| Compound | Space group | System | Theory | Result | measured |
|---|---|---|---|---|---|
| Ca4Nb4Sn3Ge | Amm2 | - | HSE06 | density of states within about 0.4 eV of the Fermi level 0.475 states/eV per atom | - |
| USbTe | P4/nmm | - | r2SCAN | density of states within about 0.4 eV of the Fermi level 0.897 states/eV per atom; spin polarisation near the Fermi level 76.42 %; largest spin moment on one atom 2.485 μB | ordered moment = 1.93 μB (tetragonal P4/nmm, single crystal, for U, magnetization) |
| LaGe5 | Immm | Al_Ge defect (10-fold site), 1 in 20 | HSE06 | density of states within about 0.4 eV of the Fermi level 0.346 states/eV per atom | - |
| CrAu2 | I4/mmm | - | PBEsol | density of states within about 0.4 eV of the Fermi level 0.688 states/eV per atom; largest spin moment on one atom 3.342 μB | - |